First-principles data

[DFT (PBEsol)] ordered Si₀.₅Ge₀.₅ [P2₁/m, #11], -1% (001) biaxial strain: longest Si–neighbour distance in the first coordination sphere = 2.399 Å, strain perpendicular to the (001) plane = 0.512 %
[DFT (LDA)] B₂NSb [P6̄m2, #187]: atomic volume = 14.5 A^3/atom
[DFT (PBE)] CuSn3 [P63/mmc] (remark: doubtful: it includes the strain energy of another functional's geometry): enthalpy of formation = 0.19 eV per atom
[DFT (PBEsol)] Co2Pt2SiGe [P-6m2]: density ρ = 12.97 g/cm³, avg. NN distance r_NN = 2.450 Å, cell length a = 4.132 Å, c-axis length = 5.270 Å, average distance from the Pt site to its 11 nearest neighbors = 2.616 Å
[MACE-MPA-0 (machine-learned potential)] SnGe₂SiO₈ [Cmmm, #65], -1.5% [100] uniaxial strain, lateral dimensions fixed: energy relative to the unstrained structure = 3.231 meV per atom, stress along the uniaxial loading direction (positive for tension) = -7.092 GPa
[SevenNet-0 (machine-learned potential)] Ga₄ZnMgO₈ [F4̄3m, #216] (remark: without LO-TO splitting): highest phonon wavenumber at q = 0 (without LO–TO splitting) = 658 cm⁻¹
[DFT (PBE)] ordered Cd₀.₂Zn₀.₈O [R3m, #160]: enthalpy of formation = -1.32 eV per atom
[DFT (PBE)] WVO4 [Cmmm], spins ferromagnetic: atomic volume = 10.9 A^3/atom
[GW (G0W0 from LDA)] zincblende aluminum arsenide, ε_biax = -3% in the (001) plane, all other strains zero: theoretical direct band gap = 2.791 eV [measured: unstrained AlAs (F-43m): smallest direct gap = 2.9 eV (300 K)]
[BLYP] rutile SnO2 [P42/mnm]: softest optical mode frequency at q = 0 (negative if unstable) = 84.40 cm⁻¹
[PBE0@PBE] wurtzite cadmium telluride, [11̄00] axis strained uniaxially by -1%: theoretical E_g = 2.21 eV [measured: CdTe (P63mc): band gap = 1.47 eV (film, UV-Vis absorption)]
[vdW-DF-cx] ordered Ta₀.₂₅Nb₀.₇₅C [Cmmm, #65] (remark: doubtful: it includes the strain energy of another functional's geometry): enthalpy of formation = -0.69 eV per atom
[HSE06@PBE] γ-tellurium dioxide, [100] axis strained uniaxially by +1.6%: theoretical direct band gap = 4.371 eV [measured: unstrained TeO2 (alpha-TeO2 (paratellurite), P41212): smallest direct gap = 3.79 eV (powder, diffuse reflectance spectroscopy)]
[MACE-MPA-0 (machine-learned potential)] In₄PN₃ [P4̄3m, #215]: enthalpy of formation = 0.06 eV per atom
[DFT (PBEsol)] TaScC₂ [R3̄m, #166], +1.6% (0001) biaxial strain: strain perpendicular to the (0001) plane = -0.925 %
[DFT (r2SCAN)] Zr₃Cl₄F₂, two-dimensional structure, in-plane uniaxial ε = +1.5%, ⊥ shortest lattice translation: conduction band minimum below the vacuum level = 2.87 eV
[DFT (PBEsol)] hcp indium [P6₃/mmc, #194] (remark: doubtful: it includes the strain energy of another functional's geometry): energy relative to the body-centred cubic (bcc) structure = -8.21 meV per atom
[DFT (PBEsol)] Ga₃InCd₂O₈ [R3̄m, #166], +2.4% (0001) biaxial strain: theoretical direct band gap = 1.341 eV
[MACE-MPA-0 (machine-learned potential)] KTe₂O₆ [Fd3̄m, #227]: enthalpy of formation = -1.35 eV per atom
[DFT (PBE)] Au₄Fe₆K [Fddd, #70]: magnetization M = 1.56 μB per atom
[DFT (LDA)] Au2Pb [Fd-3m]: B_0 = 129 GPa
[rev-vdW-DF2] SbBN₂ [P6̄m2, #187], keeping the AlBN₂ lattice: DOS near E_F (about ±0.2 eV) = 0.250 states/eV per atom
[DFT (LDA)] GaAlN2 [R-3m] (remark: doubtful: it includes the strain energy of another functional's geometry): enthalpy of formation = -0.99 eV per atom
[DFT (PBEsol)] TiNbB2 [P4/mmm]: theoretical E_g = 0.00 eV
[DFT (PBEsol)] ordered ZnSe₀.₅Te₀.₅ [R3m, #160] (remark: without LO-TO splitting): highest phonon wavenumber at q = 0 (without LO–TO splitting) = 212 cm⁻¹
[DFT (PBE)] Ti2HfMoSi4 [Pmm2] (remark: doubtful): cell length a = 3.075 Å, cell length b = 8.239 Å, c-axis length = 4.941 Å
[r²SCAN+D4] ε-indium monoselenide [P6̄m2, #187] (remark: doubtful: it includes the strain energy of another functional's geometry): enthalpy of formation = -0.66 eV per atom [measured: InSe (R3m): formation enthalpy = -118 kJ/mol (at 298 K)]
[DFT (PBEsol)] ordered Sc₀.₅Ga₀.₅N [R3̄m, #166] (remark: without LO-TO splitting): highest phonon wavenumber at q = 0 (without LO–TO splitting) = 637 cm⁻¹
[DFT (PBEsol)] Sr2ZrVO6 [P4/mmm]: magnetization M = 0.10 μB per atom
[PBE+D3(BJ)] In₄SSeTe₄ [C2/m, #12]: atomic volume = 27.8 A^3/atom
[DFT (PBEsol)] half-Heusler NiHfSi, [001] axis strained uniaxially by +1.5%: theoretical E_g = 0.67 eV
[DFT (LDA)] VZr₂N₃ [P3̄m1, #164], keeping the Zr₂NbN₃ lattice: DOS near E_F (about ±0.2 eV) = 0.560 states/eV per atom, largest single-site spin moment (m_max) = 0.000 μ_B